DFT results

When Na2Li2HfO4 (space group C2/m) is calculated with WC, the theoretical VBM–CBM gap is 3.40 eV.
We ran HSE12s on Ti2NbV2Fe (space group C2/m) (-4.5% biaxial strain in the (100) plane) and found that its theoretical VBM–CBM gap is 0.00 eV.
We ran HSE06 on CsHSe (space group P21/m) and found that its theoretical VBM–CBM gap is 3.71 eV.
We ran r2SCAN0+SOC on ordered YAl0.5In0.5O3 (space group P21/c) (in the Sc2AlInO6 lattice) and found that its theoretical VBM–CBM gap is 8.02 eV.
We ran r²SCAN on strontium trisulfide (space group Aea2) and found that its theoretical VBM–CBM gap is 1.36 eV.
We ran HSE06+D3(BJ) on 2H-tungsten(IV) sulfide and found that its theoretical VBM–CBM gap is 1.54 eV. Measurements on it find a band gap of 1.35 eV (indirect).
When Y3Hf2ZrP6 (space group C2/m) is calculated with r2SCAN+SOC, the theoretical VBM–CBM gap is 0.00 eV.
We ran HSE06 on LuInSe2 (space group R-3m) and found that its theoretical VBM–CBM gap is 0.86 eV.
When ZnSiPSb (space group I212121) (in the ZnSiPAs lattice) is calculated with HSE06, the theoretical VBM–CBM gap is 0.92 eV.
When Li2O (space group Fm-3m) (-4.5% biaxial strain in the (110) plane) is calculated with HSE06, the theoretical VBM–CBM gap is 6.64 eV. When unstrained Li2O (Fm-3m) is measured, the band gap is 8.0 eV (single crystal).
When ordered In0.8Al0.2As0.6Sb0.4 (space group R3m) is calculated with HSE06, the theoretical VBM–CBM gap is 0.00 eV.
When Pb2AlTaO6 (space group Pmm2) is calculated with B3LYP, the theoretical VBM–CBM gap is 2.92 eV.
We ran HSE06 on Sc3C (space group R-3c) (on the lattice of Sc3O) and found that its theoretical VBM–CBM gap is 0.00 eV.
We ran PBEsol on RhPt2Cu (space group Pmmm) (on the lattice of CoPt2Cu) and found that its theoretical VBM–CBM gap is 0.00 eV.
We ran r²SCAN on Tl2AsPF8 (space group C2) and found that its theoretical VBM–CBM gap is 4.10 eV.
When ZnMoN2 (space group P63/mmc) is calculated with PBEsol, the theoretical VBM–CBM gap is 0.24 eV.
When CdSnSiO5 (space group C2/c) (uniaxially strained by -0.8% along [001]) is calculated with HSEsol, the theoretical VBM–CBM gap is 4.09 eV.
When yttrium orthoniobate (space group I41/amd) is calculated with HSE06, the theoretical VBM–CBM gap is 5.77 eV. Experiment gives YNbO4 (C2/c) an optical gap of 4.4 eV (at an unstated temperature, from Tauc plots of transmittance, on a single crystal).
We ran PBE0-1/3+SOC on Zn3Se2Te (space group C222) and found that its theoretical VBM–CBM gap is 2.17 eV.
When Mg3S2Se (space group Cc) is calculated with HSE06, the theoretical VBM–CBM gap is 4.07 eV.
When CsCdBi (space group P4/nmm) (+5.4% [100]/[001] shear strain) is calculated with HSE12s, the theoretical VBM–CBM gap is 0.00 eV.
When KNaS (space group Pnma) is calculated with HSE06, the theoretical VBM–CBM gap is 2.55 eV.
When chalcopyrite magnesium silicon diphosphide (space group I-42d) (external pressure of 1.5 GPa) is calculated with r²SCAN, the theoretical VBM–CBM gap is 1.55 eV. Experiment gives MgSiP2 (chalcopyrite, I-42d) at ambient pressure a band gap of 2.03 eV.
When AlBP2 (space group P-4m2) is calculated with MS2, the theoretical VBM–CBM gap is 1.09 eV.
When LiK2BiCl6 (space group R3) is calculated with HSE06, the theoretical VBM–CBM gap is 4.78 eV.
When KTlIn2Cl4 (space group P2/m) is calculated with DD-RSH-CAM, the theoretical VBM–CBM gap is 3.45 eV.
When Ga5NP4 (space group Imm2) is calculated with HSE06, the theoretical VBM–CBM gap is 1.08 eV.
We ran HSE06 on Ti3WZn2 (space group P4/mmm) (on the lattice of Ti3WAl2) and found that its theoretical VBM–CBM gap is 0.00 eV.
We ran HSE06 on BSi2Sb (space group I-42d) (remark: doubtful) and found that its theoretical VBM–CBM gap is 0.24 eV.
We ran HSE06 on HfTaV (space group Imma) and found that its theoretical VBM–CBM gap is 0.00 eV.
We ran PBE0 on indium sesquioxide (space group C2/m) (uniaxially strained by -1.5% along [100]) and found that its theoretical VBM–CBM gap is 2.85 eV. In experiments on unstrained In2O3 (Ia-3), the band gap is 2.8 eV (indirect).
We ran HSE06 on dilithium sulfide (space group Pnma) (-1.5% (100) biaxial strain, out-of-plane dimension fixed) and found that its theoretical VBM–CBM gap is 4.90 eV.